DFT results

crystal	symmetry	theory	remark	result	experiment
yttrium zirconium antimonide (YZrSb)	P4/nmm, No. 129	r2SCAN+rVV10	metallic, and in good metals electrons carry most of the heat	electronic thermal conductivity by Wiedemann Franz at 300 K (r2SCAN) 17 W/(m K); bulk over shear modulus 2.01; longitudinal sound speed 4.74 km/s; transverse sound speed 2.59 km/s; mean sound speed 2.89 km/s; Debye temperature 293 K; minimum lattice thermal conductivity 0.64 W/(m K)	-
palladium phosphide (Pd7P3)	R-3, No. 148	r2SCAN	metallic, and in good metals electrons carry most of the heat	electronic thermal conductivity by Wiedemann Franz at 300 K (PBEsol) 11 W/(m K); bulk over shear modulus 5.62; longitudinal sound speed 4.62 km/s; transverse sound speed 1.75 km/s; mean sound speed 1.99 km/s; Debye temperature 241 K; minimum lattice thermal conductivity 0.75 W/(m K)	-
ScNb2Al4	I4/mmm	r2SCAN	metallic, and in good metals electrons carry most of the heat	electronic thermal conductivity by Wiedemann Franz at 300 K 33 W/(m K); bulk over shear modulus 1.48; longitudinal sound speed 7.22 km/s; transverse sound speed 4.31 km/s; mean sound speed 4.77 km/s; Debye temperature 544 K; minimum lattice thermal conductivity 1.3 W/(m K)	-
IST	Immm, No. 71	r2SCAN+rVV10	metallic, and in good metals electrons carry most of the heat	electronic thermal conductivity by Wiedemann Franz at 300 K (r2SCAN) 41 W/(m K); bulk over shear modulus 2.02; longitudinal sound speed 3.58 km/s; transverse sound speed 1.96 km/s; mean sound speed 2.18 km/s; Debye temperature 212 K; minimum lattice thermal conductivity 0.44 W/(m K)	-
intermetallic NbW	Cmmm, No. 65	r2SCAN	metallic, and in good metals electrons carry most of the heat	electronic thermal conductivity by Wiedemann Franz at 300 K 140 W/(m K); bulk over shear modulus 3.18; longitudinal sound speed 5.02 km/s; transverse sound speed 2.36 km/s; mean sound speed 2.66 km/s; Debye temperature 309 K; minimum lattice thermal conductivity 0.83 W/(m K)	-
Cu2Al	Cmcm	r2SCAN	metallic, and in good metals electrons carry most of the heat	electronic thermal conductivity by Wiedemann Franz at 300 K 150 W/(m K); bulk over shear modulus 2.90; longitudinal sound speed 5.55 km/s; transverse sound speed 2.70 km/s; mean sound speed 3.03 km/s; Debye temperature 391 K; minimum lattice thermal conductivity 1.1 W/(m K)	-
yttrium silicide (Y2Si3)	Imm2, No. 44	r2SCAN	metallic, and in good metals electrons carry most of the heat	electronic thermal conductivity by Wiedemann Franz at 300 K 15 W/(m K); bulk over shear modulus 1.79; longitudinal sound speed 5.96 km/s; transverse sound speed 3.37 km/s; mean sound speed 3.75 km/s; Debye temperature 402 K; minimum lattice thermal conductivity 0.91 W/(m K)	-
platinum arsenide (PtAs)	P-3m1, No. 164	r2SCAN	metallic, and in good metals electrons carry most of the heat	electronic thermal conductivity by Wiedemann Franz at 300 K 78 W/(m K); bulk over shear modulus 3.94; longitudinal sound speed 3.91 km/s; transverse sound speed 1.70 km/s; mean sound speed 1.92 km/s; Debye temperature 213 K; minimum lattice thermal conductivity 0.56 W/(m K)	-
YIr2B2C	I4/mmm, No. 139	r2SCAN	metallic, and in good metals electrons carry most of the heat	electronic thermal conductivity by Wiedemann Franz at 300 K 50 W/(m K); bulk over shear modulus 3.41; longitudinal sound speed 5.47 km/s; transverse sound speed 2.51 km/s; mean sound speed 2.83 km/s; Debye temperature 363 K; minimum lattice thermal conductivity 1.1 W/(m K)	-
β-SrSi2	I41/amd	r2SCAN	metallic, and in good metals electrons carry most of the heat	electronic thermal conductivity by Wiedemann Franz at 300 K 23 W/(m K); bulk over shear modulus 1.38; longitudinal sound speed 5.70 km/s; transverse sound speed 3.46 km/s; mean sound speed 3.83 km/s; Debye temperature 402 K; minimum lattice thermal conductivity 0.88 W/(m K)	SrSi2 (P4332): mean speed of sound 3.62 km/s (polycrystal, average speed of the Debye model), Debye temperature 380 K (polycrystal, from elastic constants, quoted from Hashimoto et al.)
strontium copper nitride (Sr2CuN2)	I4/mmm, No. 139	r2SCAN	metallic, and in good metals electrons carry most of the heat	electronic thermal conductivity by Wiedemann Franz at 300 K 22 W/(m K); bulk over shear modulus 2.09; longitudinal sound speed 5.04 km/s; transverse sound speed 2.73 km/s; mean sound speed 3.04 km/s; Debye temperature 344 K; minimum lattice thermal conductivity 0.84 W/(m K)	-
D019 MoRh3	-	r2SCAN	metallic, and in good metals electrons carry most of the heat	electronic thermal conductivity by Wiedemann Franz at 300 K 37 W/(m K); bulk over shear modulus 2.09; longitudinal sound speed 6.36 km/s; transverse sound speed 3.44 km/s; mean sound speed 3.84 km/s; Debye temperature 474 K; minimum lattice thermal conductivity 1.3 W/(m K)	-